PBEsol predicts that hexagonal-diamond Ge in P63/mmc (remark: without LO-TO splitting) has a top zone-centre optical mode of 289 cm-1. Measurements on it find a highest zone-centre phonon of 299 cm⁻¹ (4-layer polytype, powder, Raman).

rev-vdW-DF2 predicts that hexagonal MoSnS4 (molybdenum tin sulfide) in P-6m2 (remark: without LO-TO splitting) has a top zone-centre optical mode of 409 cm-1.

PET-MAD-S 1.6+D3(BJ) (machine-learned potential) predicts that tetragonal ordered Hf0.75Zr0.25O2 in P-42m (-3.6% biaxial strain in the (001) plane) (remark: without LO-TO splitting) has a top zone-centre optical mode of 792 cm-1.

PBEsol predicts that CsGeCl3 in R3m (remark: without LO-TO splitting) has a top zone-centre optical mode of 169 cm-1. As measured, CsGeCl3 (R3m) has a highest zone-centre phonon of 237 cm⁻¹ (powder, unpolarised Raman).

PET-OMat-S (machine-learned potential) gives hexagonal CoP6Te2 in P-62m (remark: doubtful: it relaxed to a cell whose proportions differ from the given one's by over 8%; without LO-TO splitting) a top zone-centre optical mode of 376 cm-1.

PET-OMat-S (machine-learned potential) predicts that tetragonal AsGaN4Sr2 in P4mm (remark: without LO-TO splitting) has a top zone-centre optical mode of 767 cm-1.

PET-OMat-S (machine-learned potential) gives hexagonal InGaAlN3 (indium gallium aluminum nitride) in P63mc (remark: without LO-TO splitting) a top zone-centre optical mode of 744 cm-1.

MACE-MPA-0 (machine-learned potential) gives tetragonal K2PbTiO4 (potassium lead titanium oxide) in I-4m2 (remark: without LO-TO splitting) a top zone-centre optical mode of 616 cm-1.

r2SCAN+rVV10 gives zinc-blende germanium carbide (remark: without LO-TO splitting) a top zone-centre optical mode of 676 cm-1.

PBEsol gives orthorhombic Al3As2P in Cmc21 (remark: without LO-TO splitting) a top zone-centre optical mode of 420 cm-1.

PET-OMat-S (machine-learned potential) gives Ni4AuCuSn2 in R-3m (remark: without LO-TO splitting) a top zone-centre optical mode of 210 cm-1.

PBE gives cubic iridium monosilicide (IrSi) in P213 (remark: without LO-TO splitting) a top zone-centre optical mode of 350 cm-1.

PBE+D3(BJ) gives ReSSe in R3m (remark: without LO-TO splitting) a top zone-centre optical mode of 356 cm-1.

PET-OMat-S (machine-learned potential) gives trigonal In8N5P3 in P3m1 (remark: without LO-TO splitting) a top zone-centre optical mode of 510 cm-1.

PBE+D3(BJ) gives CuAu-ordered GaAlAs2 in P-4m2 (remark: without LO-TO splitting) a top zone-centre optical mode of 371 cm-1.

PBEsol predicts that monoclinic O6Si2Sn in C2 (+3% uniaxial strain along [100], other dimensions held) (remark: without LO-TO splitting) has a top zone-centre optical mode of 1055 cm-1.